DFT results

Compound & Symmetry & System & experiment & Theory & V/N [A^3/atom] \\
\hline
tetragonal ordered AgIn$_{0.5}$Ga$_{0.5}$ & P4/mmm & - & - & DFT (LDA) & 17.6 \\
cubic cadmium(II) telluride & - & -3% uniaxial deformation along [001] & unstrained CdTe (F-43m): volume = 34.01 Å³/atom (diffraction) & DFT-PBE & 36.1 \\
rhombohedral AlAsBN & R3m & -1% uniaxial deformation along [0001] & - & SCAN & 12.2 \\
cubic BaK$_3$ & Fm-3m & - & - & PET-OMAD-S (machine-learned potential) & 70.0 \\
GaIn2P3 & P3m1 & - & - & DFT-PBEsol & 23.6 \\
B2 RuTi & - & -0.5% isotropic strain within the (001) plane & unstrained RuTi (Pm-3m): volume = 14.47 Å³/atom (diffraction) & DFT-PBEsol & 14.0 \\
sinoite (disilicon dinitride oxide) & - & at 12 GPa & Si2N2O (Cmc21) at ambient pressure: volume = 11.76 Å³/atom (diffraction) & DFT (LDA) & 10.4 \\
FeB-type titanium monoboride & - & - & volume = 10.67 Å³/atom (diffraction) & DFT (r2SCAN) & 10.6 \\
W3Re2 & R-3m & - & - & DFT (r2SCAN) & 15.5 \\
zinc-blende BP & F-43m & - & volume = 11.68 Å³/atom (diffraction) & TPSS & 11.7 \\
NiAs-type SnCu & P63/mmc & +1.2% biaxial strain in the (0001) plane & unstrained SnCu (P63/mmc): volume = 19.33 Å³/atom (diffraction) & DFT (r2SCAN) & 18.9 \\
Si2GeSn & P-4m2 & -1% biaxial strain in the (001) plane & - & DFT (r2SCAN) & 23.9 \\
hexagonal GaTi$_2$ & P6$_3$/mmc & -4.5% isotropic strain within the (0001) plane & unstrained GaTi2 (P63/mmc): volume = 16.15 Å³/atom (diffraction) & DFT (LDA) & 14.1 \\
α-quartz SiO2 & P3221 & - & volume = 12.57 Å³/atom (diffraction) & SCAN & 12.6 \\
cubic ordered Nb$_{0.5}$Ta$_{0.5}$Mo & Fm-3m & - & - & DFT (LDA) & 16.0 \\
trigonal ordered Mg$_{0.5}$Zn$_{0.5}$S$_{0.5}$Se$_{0.5}$ & P3m1 & - & - & WC & 23.1 \\
Ga2AlP2Sb & P3m1 & - & - & PET-OMAD-S (machine-learned potential) & 22.8 \\
body-centered cubic elemental tin & - & - & Sn (I41/amd): volume = 27.06 Å³/atom (298 K, diffraction) & GFN1-xTB (tight binding) & 19.7 \\
MgZnSe2 & R-3m & -2.4% uniaxial strain along [0001] & - & MACE-MPA-0 (machine-learned potential) & 19.8 \\
Ru2GeHf & P4/mmm & - & - & DFT-PBEsol & 15.0 \\
ilmenite-type magnesium metagermanate & - & - & volume = 9.67 Å³/atom (diffraction) & DFT (LDA) & 9.5 \\
GeSSe & P3m1 & -1.5% uniaxial strain along [0001] & - & r²SCAN+D3(BJ) & 20.9 \\
cubic strontium difluoride & - & at 3 GPa & SrF2 (Fm-3m) at ambient pressure: volume = 16.26 Å³/atom (diffraction) & PET-OMAD-S (machine-learned potential) & 15.3 \\
tetragonal CaNi$_2$Si$_2$ & I4/mmm & - & - & MACE-MPA-0 (machine-learned potential) & 15.5 \\
gallium(III) antimonide-I & - & - & - & PW91 & 29.8 \\
trigonal BGaNP & P3m1 & +3.6% isotropic strain within the (0001) plane & - & DFT-PBE & 12.9 \\
cubic HfPtSi & F-43m & - & HfPtSi (Pnma): volume = 15.91 Å³/atom (diffraction) & DFT-PBEsol & 18.4 \\
Li & Fm-3m & - & volume = 21.35 Å³/atom (diffraction) & DFT-PBEsol & 20.2 \\
rock-salt PbSe & Fm-3m & - & volume = 28.45 Å³/atom (120 K, diffraction) & WC & 28.9 \\
rock-salt strontium sulphide & - & -0.75% isotropic strain within the (001) plane & unstrained SrS (Fm-3m): volume = 27.26 Å³/atom (diffraction) & DFT-PBEsol & 26.2 \\
hcp ruthenium metal & - & at 3 GPa & Ru (P63/mmc) at ambient pressure: volume = 13.57 Å³/atom (diffraction) & DFT-PBEsol & 13.2 \\
rock-salt HfN & Fm-3m & at 3 GPa & HfN (Fm-3m) at ambient pressure: volume = 11.53 Å³/atom (diffraction) & DFT-PBE & 11.7 \\